Simulation summary

LaAuAl3 (space group I4mm) by GGA-PBEsol → lattice constant a 4.344 Å, lattice constant c 10.88 Å, density 6.744 g/cm³, mean distance to the nearest neighbour 2.662 Å, shortest distance between two atoms 2.490 Å [expt.: a = 4.366 Å (295 K)]